AlInSc2N4 (I-4m2) (+1.6% (100) biaxial strain) was studied in PBEsol+SOC, where its calculated minimum direct band gap equals 1.548 eV.
Within HSE06, TiSi3O8 (Pmm2) is found to have a calculated minimum direct band gap of 3.490 eV.
Within HSE06, Al2GaScN4 (Pm) (+3% (010) biaxial strain) is found to have a calculated minimum direct band gap of 4.217 eV.
HfAl2BaO6 (R32) (at 3 GPa) was studied in HSE06@PBE, where its calculated minimum direct band gap equals 5.032 eV.
Within PBE0@PBE, GaAlO3 (Cm) (+4.5% uniaxial strain along [100], other dimensions held) is found to have a calculated minimum direct band gap of 5.191 eV. Experiment gives GaAlO3 (alloy, R-3c) a band gap of 6.45 eV (film, XPS energy-loss onset).
CsCNS (Pnma) (-1% biaxial strain in the (001) plane) was studied in HSE06@PBE, where its calculated minimum direct band gap equals 5.399 eV.
Within GFN1-xTB (tight binding), SiGe (Cm) (-0.8% biaxial strain in the (001) plane) is found to have a calculated minimum direct band gap of 0.511 eV.
AlGa2N3 (R3) was studied in GW (G0W0@PBE), where its calculated minimum direct band gap equals 3.956 eV. When AlGa2N3 (alloy, P63mc) is measured, the band gap is 4.09 eV (film, photoluminescence peak).
Within r2SCAN, calcite-type NiCO3 (+1% (0001) biaxial strain) is found to have a calculated minimum direct band gap of 3.013 eV.
ordered Sn0.75Si0.25O2 (R-3) was studied in PBEsol, where its calculated minimum direct band gap equals 1.032 eV.
ordered Ge0.75Si0.25 (P-4m2) was studied in HSE06, where its calculated minimum direct band gap equals 1.139 eV.
InNaCl4 (R-3m) was studied in HSE06@PBE, where its calculated minimum direct band gap equals 3.641 eV.
In3Ga3Al2P8 (P3m1) was studied in HSE06@PBE, where its calculated minimum direct band gap equals 1.542 eV.
La2KRbS4 (C2/m) was studied in r2SCAN, where its calculated minimum direct band gap equals 3.129 eV.
SnHfGe4Si2O16 (C2/m) was studied in PBEsol, where its calculated minimum direct band gap equals 2.132 eV.
SnZrPb2O6 (P4/mmm) was studied in PBEsol, where its calculated minimum direct band gap equals 2.304 eV.
Li2SrNb2O7 (Cmcm) (+1.5% biaxial strain in the (001) plane) was studied in HSE06@PBE, where its calculated minimum direct band gap equals 3.685 eV.
Zr2PbBaO6 (P4/mmm) (+3% [110] uniaxial strain) was studied in HSE06@PBE, where its calculated minimum direct band gap equals 4.851 eV.
Within PBE, Ba3AsPO8 (R3m) (+4.5% uniaxial strain along [0001], other dimensions held) is found to have a calculated minimum direct band gap of 4.119 eV.
Al2Ga2InSb5 (Imm2) was studied in SCAN, where its calculated minimum direct band gap equals 0.425 eV.
Zn2Te3O8 (C2/c) (+3% (001) biaxial strain) was studied in LAK, where its calculated minimum direct band gap equals 3.978 eV.
defect chalcopyrite Ga2CdSe4 (I-4) was studied in PBEsol, where its calculated minimum direct band gap equals 1.366 eV. As measured, it has a smallest direct gap of 2.5 eV (photoconductivity).
Within PBEsol, Li4AgF5 (C2/m) (-1.5% biaxial strain in the (001) plane) is found to have a calculated minimum direct band gap of 2.770 eV.
In2Al3GaN6 (P3m1) was studied in rSCAN, where its calculated minimum direct band gap equals 1.159 eV.
ZrSiC2 (P63mc) (uniaxially strained by -2.25% along [0001], zero transverse strain) was studied in r2SCAN, where its calculated minimum direct band gap equals 1.210 eV.
ZnCd2MgO4 (P3m1) was studied in LDA (remark: doubtful: the gap is so narrow that the bands may be crossed or inverted), where its calculated minimum direct band gap equals 0.111 eV.
TiO2 (Fd-3m) (at 1.5 GPa) was studied in PBE, where its calculated minimum direct band gap equals 3.301 eV. Experimentally, TiO2 (anatase, I41/amd) at ambient pressure has a smallest direct gap of 3.98 eV (experiment quoted from earlier work).
Within HSEsol, a sheet of ScCl3 is found to have a calculated minimum direct band gap of 5.483 eV.
SnPb4Te5 (I4/mmm) was studied in HSE06, where its calculated minimum direct band gap equals 0.734 eV. In the lab, Pb0.8Sn0.2Te (alloy, Fm-3m) shows a band gap of 0.21 eV (300 K, p-type, near-surface region, from extrapolation of capacitance curve, electrolyte capacitance-voltage).
Within HSE06@PBE, Sn3S4Se2 (P3m1) (+2.4% (0001) biaxial strain) is found to have a calculated minimum direct band gap of 1.496 eV.
cubic ZnSe (+1% (111) biaxial strain) was studied in GW (G0W0@PBE), where its calculated minimum direct band gap equals 1.970 eV. As measured, unstrained ZnSe (zincblende, F-43m) has a band gap of 2.7 eV (298 K).
orthorhombic BaI2 was studied in PBE+D3(BJ), where its calculated minimum direct band gap equals 3.294 eV.